{"formula": "AlCuMn6", "sg": "P4/mmm", "xc": "GGA-PBEsol", "remark": "doubtful", "volumetric mass density [g/cm^3]": 7.666, "average distance from each atom to its closest neighbor [Å]": 2.500, "a-axis lattice constant [Å]": 3.595, "cell length c [Å]": 7.042, "mean distance between the manganese site and the 12 closest atoms [Å]": 2.525}
{"formula": "AlLaSi", "sg": "I41md", "experiment": "a = 4.306, c = 14.664 Å (single crystal, 150 K, single-crystal X-ray diffraction)", "xc": "GGA-PBE", "volumetric mass density [g/cm^3]": 4.692, "average distance from each atom to its closest neighbor [Å]": 2.721, "a-axis lattice constant [Å]": 4.322, "cell length c [Å]": 14.70, "mean distance between the silicon site and the 3 closest atoms [Å]": 2.472}
{"formula": "InO6ScY2", "sg": "R3", "xc": "GGA-PBEsol", "volumetric mass density [g/cm^3]": 5.498, "average distance from each atom to its closest neighbor [Å]": 2.123, "a-axis lattice constant [Å]": 5.586, "cell length c [Å]": 14.54, "mean distance between the yttrium site and the 6 closest atoms [Å]": 2.279}
{"formula": "CInScTi", "sg": "P-6m2", "xc": "GGA-PBEsol", "volumetric mass density [g/cm^3]": 5.668, "average distance from each atom to its closest neighbor [Å]": 2.393, "a-axis lattice constant [Å]": 3.191, "cell length c [Å]": 14.60, "mean distance between the titanium site and the 3 closest atoms [Å]": 2.111}
{"formula": "INi8P", "sg": "P-4", "xc": "GGA-PBE", "volumetric mass density [g/cm^3]": 8.246, "average distance from each atom to its closest neighbor [Å]": 2.223, "a-axis lattice constant [Å]": 4.819, "cell length c [Å]": 5.439, "mean first-shell distance at the Ni site [Å]": 2.196}
{"formula": "SnTiSSe3", "sg": "P3m1", "xc": "r2SCAN+D3(BJ)", "volumetric mass density [g/cm^3]": 5.161, "average distance from each atom to its closest neighbor [Å]": 2.588, "a-axis lattice constant [Å]": 3.654, "cell length c [Å]": 12.12, "mean distance between the titanium site and the 6 closest atoms [Å]": 2.574}
{"formula": "Ga4AsP3", "sg": "P-43m", "case": "-2.4% uniaxial strain along [110]", "xc": "GGA-PBE", "volumetric mass density [g/cm^3]": 4.369, "average distance from each atom to its closest neighbor [Å]": 2.383, "distance from arsenic to the closest atom in its first coordination shell [Å]": 2.433, "maximum first-shell As–neighbour separation r_max [Å]": 2.451, "mean transverse strain ε_trans [%]": 0.515}
{"formula": "Mg3ZnO4", "sg": "I4/mmm", "xc": "PBE+D3(BJ)", "volumetric mass density [g/cm^3]": 2.857, "average distance from each atom to its closest neighbor [Å]": 1.986, "a-axis lattice constant [Å]": 5.634, "cell length c [Å]": 7.409, "mean distance between the magnesium site and the 4 closest atoms [Å]": 1.988}
{"formula": "scandium aluminate", "sg": "Cc", "experiment": "ScAlO3 (perovskite, Pnma): density = 4.28 g/cm³", "xc": "GGA-PBE", "volumetric mass density [g/cm^3]": 2.700, "average distance from each atom to its closest neighbor [Å]": 1.819, "a-axis lattice constant [Å]": 9.760, "b lattice parameter [Å]": 5.995, "cell length c [Å]": 5.414, "angle β between the conventional lattice vectors a and c [degrees]": 111.3}
{"formula": "GeTi3C3Sn", "sg": "P3m1", "xc": "rVV10", "volumetric mass density [g/cm^3]": 4.750, "average distance from each atom to its closest neighbor [Å]": 2.163, "a-axis lattice constant [Å]": 3.599, "cell length c [Å]": 11.56, "mean first-shell distance at the Ti site [Å]": 2.088}
{"formula": "lithium scandate", "sg": "P41212", "xc": "GGA-PBEsol", "volumetric mass density [g/cm^3]": 2.723, "average distance from each atom to its closest neighbor [Å]": 1.959, "a-axis lattice constant [Å]": 5.575, "cell length c [Å]": 6.584, "mean distance between the scandium site and the 4 closest atoms [Å]": 1.976}
{"formula": "Fe2Ni", "sg": "Fm-3m", "xc": "GGA-PBE", "volumetric mass density [g/cm^3]": 6.846, "average distance from each atom to its closest neighbor [Å]": 2.377, "a-axis lattice constant [Å]": 5.488, "mean distance between the iron site and the 4 closest atoms [Å]": 2.377}
{"formula": "ordered W0.5Mo0.5S2", "sg": "P-3m1", "xc": "rVV10", "volumetric mass density [g/cm^3]": 6.081, "average distance from each atom to its closest neighbor [Å]": 2.438, "a-axis lattice constant [Å]": 3.214, "cell length c [Å]": 24.91, "mean distance between the sulfur site and the 3 closest atoms [Å]": 2.438}
{"formula": "Fe5Co2Pt2Mn", "sg": "P4/mmm", "xc": "GGA-PBEsol", "volumetric mass density [g/cm^3]": 11.83, "average distance from each atom to its closest neighbor [Å]": 2.454, "a-axis lattice constant [Å]": 2.695, "cell length c [Å]": 16.27, "mean distance between the manganese site and the 12 closest atoms [Å]": 2.498}
{"formula": "HfI8Sn", "sg": "P2", "xc": "PBE+D3(BJ)", "volumetric mass density [g/cm^3]": 5.445, "average distance from each atom to its closest neighbor [Å]": 2.797, "a-axis lattice constant [Å]": 7.041, "b lattice parameter [Å]": 8.358, "cell length c [Å]": 7.139, "angle β between the conventional lattice vectors a and c [degrees]": 107.7}
{"formula": "Ba2BiNbO6", "sg": "P4/mmm", "xc": "GGA-PBEsol", "volumetric mass density [g/cm^3]": 7.175, "average distance from each atom to its closest neighbor [Å]": 2.242, "a-axis lattice constant [Å]": 4.271, "cell length c [Å]": 8.532, "mean distance between the bismuth site and the 6 closest atoms [Å]": 2.208}
{"formula": "Al2As4ScY", "sg": "I4/mmm", "xc": "r²SCAN", "volumetric mass density [g/cm^3]": 4.815, "average distance from each atom to its closest neighbor [Å]": 2.733, "a-axis lattice constant [Å]": 5.494, "cell length c [Å]": 11.14, "mean distance between the yttrium site and the 6 closest atoms [Å]": 2.785}
{"formula": "Bi2GeSeTe3", "sg": "Imm2", "xc": "GGA-PBEsol", "volumetric mass density [g/cm^3]": 7.106, "average distance from each atom to its closest neighbor [Å]": 2.828, "a-axis lattice constant [Å]": 6.000, "b lattice parameter [Å]": 6.118, "cell length c [Å]": 12.13, "mean distance between the bismuth site and the 6 closest atoms [Å]": 3.073}
{"formula": "platinum disulfide", "sg": "P-3m1", "experiment": "density = 7.85 g/cm³ (300 K), a = 3.54, c = 5.02 Å (CdI2 type (C6))", "xc": "PBE+D3(BJ)", "volumetric mass density [g/cm^3]": 8.337, "average distance from each atom to its closest neighbor [Å]": 2.396, "a-axis lattice constant [Å]": 3.584, "cell length c [Å]": 4.641, "mean distance between the sulfur site and the 3 closest atoms [Å]": 2.396}
{"formula": "BiHf2KO6", "sg": "Pmm2", "xc": "GGA-PBEsol", "volumetric mass density [g/cm^3]": 8.381, "average distance from each atom to its closest neighbor [Å]": 2.136, "a-axis lattice constant [Å]": 4.068, "b lattice parameter [Å]": 8.251, "cell length c [Å]": 4.138, "mean distance between the bismuth site and the 12 closest atoms [Å]": 2.840}
{"formula": "Br6PbRb2Sn", "sg": "P4/mmm", "xc": "GGA-PBE", "volumetric mass density [g/cm^3]": 3.873, "average distance from each atom to its closest neighbor [Å]": 3.193, "a-axis lattice constant [Å]": 5.939, "cell length c [Å]": 11.87, "mean distance between the bromine site and the 2 closest atoms [Å]": 2.969}
{"formula": "Ni2PI", "sg": "Cm", "xc": "GGA-PBE", "volumetric mass density [g/cm^3]": 6.245, "average distance from each atom to its closest neighbor [Å]": 2.317, "a-axis lattice constant [Å]": 6.524, "b lattice parameter [Å]": 3.715, "cell length c [Å]": 6.117, "angle β between the conventional lattice vectors a and c [degrees]": 99.07}
{"formula": "FeTa", "sg": "Cmmm", "xc": "GGA-PBEsol", "volumetric mass density [g/cm^3]": 13.83, "a-axis lattice constant [Å]": 3.307, "b lattice parameter [Å]": 4.343, "mean distance between the tantalum site and the 14 closest atoms [Å]": 2.829}
{"formula": "MnS4Ti", "sg": "P21/c", "xc": "GGA-PBEsol", "volumetric mass density [g/cm^3]": 4.108, "average distance from each atom to its closest neighbor [Å]": 2.298, "a-axis lattice constant [Å]": 5.817, "b lattice parameter [Å]": 5.638, "cell length c [Å]": 5.700, "angle β between the conventional lattice vectors a and c [degrees]": 92.45}